DFT results

Pb2SnSiP4 (I-4) | PET-OMat-S (machine-learned potential) | average volume per atom 25.8 Å³/atom
CoBaNaH6 (F-43m, no. 216) | GGA-PBEsol | average volume per atom 11.8 Å³/atom
Ga2V (P6222, no. 180) | HSE12 | average volume per atom 14.8 Å³/atom
GaZnAgS3 (Cm, no. 8) | HSE06 hybrid DFT | average volume per atom 21.1 Å³/atom
ZnCd5S2Te4 (Cm, no. 8), under biaxial strain of +1.5% in the (001) plane | HSE06 hybrid DFT | average volume per atom 31.2 Å³/atom
C5H4N2O2 (P21/m, no. 11), P = 2 GPa | PET-OMAD-S+D3(BJ) (machine-learned potential) | average volume per atom 8.5 Å³/atom [measured: C5H4N2O2 (P21/m) at ambient pressure: volume = 10.17 Å³/atom (293 K, diffraction)]
VS (F-43m, no. 216) | GGA-PBEsol | average volume per atom 18.5 Å³/atom [measured: VS (P63/mmc): volume = 14.21 Å³/atom (diffraction)]
LaFCl2 (R3m), +0.5% uniaxial strain along [1-100] | PET-MAD-S 1.6+D3(BJ) (machine-learned potential) | average volume per atom 23.2 Å³/atom
SbAlCl6 (C2/m, no. 12) | rev-vdW-DF2 | average volume per atom 29.2 Å³/atom
YCu2Sn2 (P4/nmm), +2% biaxial strain in the (001) plane | MACE-MPA-0 (machine-learned potential) | average volume per atom 21.0 Å³/atom
Hg2Pb4S5Se (P3m1, no. 156) | GGA-PBEsol | average volume per atom 31.5 Å³/atom
InPSTe2 (Imm2, no. 44) | MACE-MPA-0 (machine-learned potential) | average volume per atom 28.1 Å³/atom
Sc2Ba2O5 (P4/mmm, no. 123) | mBEEF | average volume per atom 16.0 Å³/atom
Tl2PdHg2Cl8 (C2/m) | rVV10 | average volume per atom 26.9 Å³/atom [measured: volume = 27.05 Å³/atom (diffraction)]
MoNb2S2Se4 (P3m1, no. 156) | GFN1-xTB (tight binding) (remark: doubtful: it relaxed to a cell whose proportions differ from the given one's by over 8%) | average volume per atom 18.2 Å³/atom
MgTi2O4 (Fd-3m), -2.4% biaxial strain in the (111) plane | r2SCAN meta-GGA | average volume per atom 10.6 Å³/atom
La4GePTe2 (Cmmm, no. 65) | MACE-MPA-0 (machine-learned potential) | average volume per atom 31.7 Å³/atom
Zn6AuCuIr4 (C2/m, no. 12), Immm ordered phase | r2SCAN meta-GGA | average volume per atom 13.7 Å³/atom
ZnCu2PdY4 (R-3m, no. 166) | HISS+SOC | average volume per atom 21.9 Å³/atom
Hf3WN6 (Cmc21) | r2SCAN meta-GGA | average volume per atom 12.1 Å³/atom
IrPtCu2Al2 (Fmm2) | HSEsol+SOC | average volume per atom 14.0 Å³/atom
Kr (Im-3m, no. 229) | MACE-MPA-0+D3(BJ) (machine-learned potential) | average volume per atom 46.5 Å³/atom
RuO2 (C2/m, no. 12), under biaxial strain of +1% in the (001) plane | r2SCAN meta-GGA | average volume per atom 11.2 Å³/atom [measured: unstrained RuO2 (P42/mnm): volume = 10.46 Å³/atom (diffraction)]
InAl6As3Sb4 (R3m) | GGA-PBEsol | average volume per atom 27.2 Å³/atom
FeMoSrP2 (I-4m2, no. 119), parallel (FM) spin order | r2SCAN meta-GGA (remark: doubtful) | average volume per atom 18.7 Å³/atom
Ba5Sb2OS (P4/mmm) | HSE06 hybrid DFT | average volume per atom 36.4 Å³/atom
AlGa2AsN2 (C2221, no. 20) | PET-MAD-S 1.6 (machine-learned potential) | average volume per atom 14.3 Å³/atom
C4H6O2S2 (P-1) | r2SCAN+rVV10 | average volume per atom 10.4 Å³/atom [measured: volume = 10.92 Å³/atom (153 K, diffraction)]
AlMoCo7Ta3 (P3m1, no. 156) | EAM (force field) | average volume per atom 13.7 Å³/atom
TiHfSi2O8 (P3, no. 143) | GGA-PBEsol | average volume per atom 21.5 Å³/atom
Ga3PdAgRhY3 (P-6, no. 174), under uniaxial strain of -0.75% in the [11-20] direction | r2SCAN+D3(BJ) | average volume per atom 19.5 Å³/atom
GaBN2 (P3m1, no. 156) | SCAN | average volume per atom 8.8 Å³/atom